According to PET-MAD-S 1.6 (machine-learned potential), baddeleyite-type TiO2 (P21/c) (at 12 GPa) has a V/N of 9.1 Å3/atom. Measurements on TiO2 (P21/c) at ambient pressure find a volume of 8.68 Å³/atom (diffraction).
According to CHGNet 0.3.0 (machine-learned potential), NiCoSi4 (R-3m, no. 166) has a V/N of 13.0 Å3/atom.
At the r2SCAN meta-GGA level, Nb2Hf3N5 (R-3m, no. 166) (at a pressure of 6 GPa) shows a V/N of 11.0 Å3/atom.
According to r2SCAN meta-GGA, AlSc2YN4 (I4/mmm, no. 139) has a V/N of 11.6 Å3/atom.
According to MACE-MPA-0 (machine-learned potential), Eu2CuO4 (I4/mmm) has a V/N of 13.4 Å3/atom.
According to vdW-DF-cx, BN (P63/mmc) (+2% biaxial strain in the (0001) plane) has a V/N of 9.2 Å3/atom. Measurements on unstrained BN (P63/mmc) find a volume of 9.04 Å³/atom (diffraction).
At the DFT (PBE) level, TaInAg2O5 (P4mm, no. 99) (at a pressure of 5 GPa) shows a V/N of 14.2 Å3/atom.
According to DFT-LDA, SnSi2CGe2 (P3m1, no. 156) (at a pressure of 2 GPa) has a V/N of 17.1 Å3/atom.
At the revTPSS level, CuAu-type GaInAs2 (at a pressure of 4.5 GPa) shows a V/N of 24.0 Å3/atom.
At the DFT (PBE) level, GaNi2Er6 (Immm, no. 71) shows a V/N of 23.7 Å3/atom.
According to DFT (PBEsol), PbGe (F-43m, no. 216) has a V/N of 31.4 Å3/atom.
At the PET-OMAD-S (machine-learned potential) level, ZnSiN2 (R3m, no. 160) shows a V/N of 10.5 Å3/atom.
According to DFT (PBE), Te2SO9 (Cmmm, no. 65) (at a pressure of 16 GPa) has a V/N of 12.1 Å3/atom.
According to r2SCAN meta-GGA, fcc Fe (remark: not the ground state; doubtful) has a V/N of 12.3 Å3/atom. Experiment gives Fe (Fm-3m) a volume of 11.58 Å³/atom (diffraction).
According to MACE-MPA-0 (machine-learned potential), InSc2YN4 (P4mm, no. 99) (at a pressure of 2.5 GPa) has a V/N of 12.6 Å3/atom.
According to GFN1-xTB (tight binding), SiSn (P3m1) has a V/N of 27.5 Å3/atom.
At the r2SCAN+D3(BJ) level, W2SSeTe2 (P3m1, no. 156) (ε_biax = +3% in the (0001) plane) shows a V/N of 23.2 Å3/atom.
At the PBE+D3(BJ) level, SnSSe (P-3m1, no. 164) shows a V/N of 23.0 Å3/atom.
According to r2SCAN+rVV10, Pt2SSe (P-6m2, no. 187) has a V/N of 17.5 Å3/atom.
According to PET-OMAD-S+D3(BJ) (machine-learned potential), Cd2Mg2SeTe3 (Cm, no. 8) (-0.8% [001] uniaxial strain) has a V/N of 30.7 Å3/atom.
According to r2SCAN meta-GGA, Mg2GeSiN4 (Pc, no. 7) (at a pressure of 5 GPa) has a V/N of 10.9 Å3/atom.
According to DFT-LDA, MnFe3 (P-6m2) has a V/N of 9.7 Å3/atom.
At the DFT-LDA level, Pt (Fm-3m, no. 225) shows a V/N of 14.8 Å3/atom. In the lab, it shows a volume of 15.08 Å³/atom (diffraction).
According to DFT-LDA, In2SeS (P-6m2, no. 187) has a V/N of 26.3 Å3/atom.
At the RPBE level, MgAgAs-type PtTiGe shows a V/N of 18.2 Å3/atom.
At the PBE+D3 level, Zn2SeTe (R3m, no. 160) shows a V/N of 25.5 Å3/atom.
According to CHGNet 0.3.0+D3(BJ) (machine-learned potential), HfSnSi2O8 (Pm) (+1% biaxial strain in the (001) plane) has a V/N of 10.1 Å3/atom.
According to PET-MAD-S 1.6 (machine-learned potential), Ge5SiN8 (F-43m) has a V/N of 9.6 Å3/atom.
At the MACE-MPA-0 (machine-learned potential) level, Ru2Co3Au3 (P4mm) (+1% uniaxial strain along [100]) shows a V/N of 14.6 Å3/atom.
According to PBE+U, CuNiF3 (R-3c) has a V/N of 11.7 Å3/atom.
At the vdW-DF level, α-PbO2-type SnO2 shows a V/N of 13.1 Å3/atom. In the lab, SnO2 (P42/mnm) shows a volume of 11.92 Å³/atom (diffraction).
At the DFT (PBEsol) level, CSi7 (Cm, no. 8) (ε_biax = +0.75% in the (001) plane) shows a V/N of 17.3 Å3/atom.